Calculated properties

rSCAN run on C15 YIr2 [Fd-3m] (remark: doubtful: it includes the strain energy of another functional's geometry) finished: ΔH_f = -0.87 eV per atom; vs lab value: formation enthalpy = -178.2 kJ/mol, or -0.6156 eV/atom (powder, direct synthesis calorimetry at 1473 K)
DFT-PBEsol run on triclinic Ge2SnSiO8 [P1], (2+2) SL finished: average nearest-neighbor distance around Sn (CN = 4) = 1.949 Å
DFT (LDA) run on hexagonal HfTiN2 [P-6m2] finished: ΔH_f = -2.09 eV per atom
DFT-r2SCAN run on rhombohedral Ga2CO [R3m] (remark: doubtful: it includes the strain energy of another functional's geometry) finished: ΔH_f = -0.58 eV per atom
optB88-vdW run on triclinic SiGeTeS3 [P1], (1+1) SL (remark: doubtful: it includes the strain energy of another functional's geometry) finished: ΔH_f = -0.49 eV per atom
DFT-PBEsol run on Y2TaNbO8 [P-4m2], 1 + 1 superlattice finished: volumetric mass density = 5.532 g/cm³, mean distance to the closest neighbouring atom = 2.007 Å, a-axis lattice constant = 3.988 Å, cell parameter along the c axis = 10.94 Å, average nearest-neighbor distance around Nb (CN = 6) = 1.993 Å, average nearest-neighbor distance around Ta (CN = 6) = 1.998 Å
DFT-PBEsol run on Ag [Fm-3m] (remark: doubtful) finished: cell volume per atom = 16.6 Å3/atom; vs lab value: volume = 17.05 Å³/atom (293 K, diffraction)
HSE06@PBE run on orthorhombic LiSbSe2 [Pmmn] finished: theoretical band-gap energy = 0.57 eV
HSE06@PBE run on SnS2, sheet, 2L, θ = 0°, S aligned over a deeper S atom finished: E_vac − E_CBM = 4.99 eV
DFT-PBEsol run on Cs2IBr [Pmma], 2 + 2 superlattice finished: volumetric mass density = 4.642 g/cm³, mean distance to the closest neighbouring atom = 3.707 Å, a-axis lattice constant = 6.247 Å, lattice parameter b = 4.388 Å, cell parameter along the c axis = 12.34 Å, average nearest-neighbor distance around I (CN = 8) = 3.854 Å
PBE+D3(BJ) run on SnCl4 [P2/c] finished: cell volume per atom = 27.2 Å3/atom
DFT-PBEsol run on orthorhombic AuCuSn2 [Pmma] finished: cell volume per atom = 20.5 Å3/atom
SCAN run on orthorhombic Pb2Si2CGe3 [Pmm2] finished: D(E) averaged from about 0.4 eV below to about 0.4 eV above E_F = 0.274 states/eV per atom
DFT-r2SCAN run on monoclinic SnGeSeS [Pm], (2+2) SL (remark: doubtful) finished: electron band mass = 0.23 m₀
DFT-PBEsol run on orthorhombic MgZnSe2 [Pmc2_1], (1+1) SL finished: average nearest-neighbor distance around Mg (CN = 4) = 2.562 Å
rev-vdW-DF2 run on MoSe2, sheet, two layers, parallel, Se over a hollow finished: a-axis lattice constant = 3.302 Å, mean distance to the closest neighbouring atom = 2.538 Å, distance between the outermost atomic planes = 9.858 Å, spacing d between monolayer centers in the bilayer = 6.506 Å